According to r2SCAN0+SOC, HP-Bi2O3 in P31c (+1.6% biaxial strain in the (0001) plane, other dimensions held) has a calculated direct gap Eg,dir of 3.728 eV, a strain-induced change in total energy of 2.738 meV atom⁻¹ and a mean in-plane normal stress in the tension-positive convention of 1.649 GPa. When unstrained Bi2O3 (β, tetragonal, P-421c) is measured, the band gap is 2.58 eV. According to r²SCAN, Mg7 O8 Zn1 in Pmmm, orthorhombic has a calculated direct gap Eg,dir of 4.868 eV. According to GW (G₀W₀@r2SCAN), Ga4NP3 in P-4m2 has a calculated direct gap Eg,dir of 1.448 eV. According to HSE, Ge3 S2 Se2 Sn3 Te2 in Cm, monoclinic (remark: doubtful: it relaxed to a cell whose proportions differ from the given one's by over 8%) has a calculated direct gap Eg,dir of 0.946 eV. According to DFT-LDA, Ag2 Mg1 S4 Sn1 in P4̄2m, tetragonal has a calculated direct gap Eg,dir of 0.377 eV. According to HSE, Cs4 Pb1 Sb4 Sn3 in P3m1, trigonal has a calculated direct gap Eg,dir of 0.625 eV. According to mBEEF, gallium(II) sulfide in R3̄m, rhombohedral (uniaxial [112̄0] strain of -3%, laterally clamped) has a calculated direct gap Eg,dir of 2.562 eV. In the lab, GaS (3-layer polytype, R-3m) shows a band gap of 2.55 eV (film, room-temperature photoluminescence). According to DD-RSH-CAM, tetragonal GeS2 in I-42d has a calculated direct gap Eg,dir of 4.343 eV.